Simulation summary

Crystal & Space group & System & Functional & Remark & Result & experiment \\
\hline
orthorhombic In-Ni compound InNi$_{4}$ & Immm & - & BEEF-vdW & - & density of states within about 0.2 eV of the Fermi level 1.056 states/eV per atom; spin polarisation near the Fermi level -50.80 %; largest spin moment on one atom 0.525 μB & - \\
orthorhombic Ta-Pb compound Ta$_{5}$Pb & Cmmm & - & r²SCAN+SOC & - & density of states within about 0.2 eV of the Fermi level 0.641 states/eV per atom & - \\
Pd2GeSi & P21 & - & r2SCAN & - & volume 16 Å³/atom & - \\
B2 CoGa & Pm$\bar{3}$m & at p = 10 GPa & LDA & - & volume 11 Å³/atom & CoGa (Pm-3m) at ambient pressure: volume = 11.98 Å³/atom (diffraction) \\
rhombohedral SrPbCl$_{6}$ (strontium lead chloride) & R$\bar{3}$m & - & HSE06+D3 & - & calculated smallest direct gap 2.444 eV & - \\
Pb2Sn2MgTe5 & R3m & - & HSE06 & - & calculated smallest direct gap 0.799 eV & - \\
C5H4P2O3Se2 & P-1 & at 2 GPa & rVV10 & - & calculated smallest direct gap 1.132 eV & - \\
trigonal ordered Sn$_{1.25}$Si$_{0.75}$Pb & P3m1 & at p = 2 GPa & LAK & - & density of states within about 0.4 eV of the Fermi level 0.163 states/eV per atom & - \\
cubic Ba$_{2}$HgMoO$_{6}$ (barium mercury molybdenum oxide) & Fm$\bar{3}$m & - & HSE06 & - & density 7.403 g/cm³; mean distance to the nearest neighbour 2.159 Å; lattice constant a 8.428 Å; mean distance from the Hg site to its 6 nearest neighbours 2.313 Å & - \\
trigonal In$_{4}$P (indium phosphide) & P$\bar{3}$m1 & - & PBEsol & - & formation energy 0.0 eV/atom & - \\
Ni3ZnO7 & R-3 & +2% biaxial strain in the (0001) plane & r2SCAN & - & electron effective mass 1.67 m_e & - \\
monoclinic NbWCN & Pm & under biaxial strain of -1.5% in the (001) plane, other dimensions fixed & LAK & - & calculated band gap 0.0 eV & - \\
β′-TaRu & - & - & PBEsol+DMFT & - & largest lasting moment of a d shell in the paramagnet 0.111 μB; largest instantaneous moment of a d shell 1.501 μB; mass enhancement of the quasiparticles 1.078 & - \\
orthorhombic GaAsO$_{4}$ & C222$_{1}$ & - & SCAN0 & - & calculated band gap 6.7 eV & - \\
Sb & Fm-3m & - & r2SCAN & - & density of states within about 0.2 eV of the Fermi level 0.685 states/eV per atom; mean Fermi velocity 14.19 10⁵ m/s & - \\
orthorhombic Ba$_{2}$In$_{2}$O$_{5}$ & - & - & PBEsol & - & electron effective mass 0.25 m_e & - \\
tetragonal Al-Sn compound Al$_{5}$Sn$_{3}$ & P4/mmm & - & TM & - & formation energy 0.1 eV/atom & - \\
tetragonal Ir-Cu-Cd-Ga compound IrCuCdGa & I$\bar{4}$m2 & - & PBEsol & - & formation energy 0.0 eV/atom & - \\
orthorhombic Zn$_{4}$InPbSi$_{2}$As$_{8}$ & Amm2 & -1% uniaxial deformation along [010] & LDA & - & density of states within about 0.4 eV of the Fermi level 0.303 states/eV per atom & - \\
tetragonal Au-Cu compound AuCu$_{3}$ & I4/mmm & - & r2SCAN & - & density of states within about 0.2 eV of the Fermi level 0.275 states/eV per atom; mean Fermi velocity 10.87 10⁵ m/s & - \\
rhombohedral Zr$_{5}$N$_{4}$ (zirconium nitride) & R$\bar{3}$m & at p = 15 GPa & HLE17 & - & density of states within about 0.2 eV of the Fermi level 0.460 states/eV per atom & - \\
AuAg4 & Immm & - & SevenNet-l3i5 (machine-learned potential) & - & shear modulus (Hill average) 21.70 GPa; Young's modulus (Hill average) 60.82 GPa; Poisson's ratio (Hill average) 0.402; longitudinal speed of sound in a polycrystal 3.383 km/s; transverse speed of sound in a polycrystal 1.371 km/s; elastic Debye temperature 176.1 K & - \\
NaLuTe2 & P63/mmc & - & LDA & - & volume 29 Å³/atom & - \\
tetragonal Ca-Zn-In compound CaZn$_{3}$In & I4mm & - & MACE-MPA-0 (machine-learned potential) & without LO-TO splitting & highest zone-center phonon 161 cm-1 & - \\
rhombohedral CsNbO$_{3}$ (cesium niobium oxide) & R3m & - & MACE-MPA-0 (machine-learned potential) & - & formation energy -2.4 eV/atom & - \\
trigonal LaAuSeSO$_{8}$ & P3m1 & - & TPSSh & - & calculated band gap 2.6 eV & - \\
orthorhombic TiSSe & I2$_{1}$2$_{1}$2$_{1}$ & +1% uniaxial deformation along [010] & PBEsol & - & electron effective mass 1.35 m_e & - \\
VMo8 & I4/mmm & +1.6% biaxial strain in the (001) plane & r2SCAN & - & volume 16 Å³/atom & - \\
orthorhombic RbCuZnS$_{2}$ (rubidium copper zinc sulfide) & Cmme & - & PET-OMAD-S (machine-learned potential) & - & bulk modulus 25 GPa & - \\
tetragonal ordered CuIn$_{0.5}$Ga$_{0.5}$Te$_{2}$ & I$\bar{4}$2m & - & PET-OMat-S (machine-learned potential) & - & elastic constant C44 28.85 GPa; Poisson's ratio (Hill average) 0.306; longitudinal speed of sound in a polycrystal 3.543 km/s; transverse speed of sound in a polycrystal 1.872 km/s; elastic Debye temperature 201.4 K & - \\
tetragonal Co-V-Al compound CoVAl & I4mm & - & revTPSS & - & volume 12 Å³/atom & - \\
monoclinic Al$_{2}$Se$_{5}$ (aluminum selenide) & C2/m & at p = 1.5 GPa & r²SCAN+D3(BJ) & - & hole mass (harmonic mean over directions) 0.774 m_e & - \\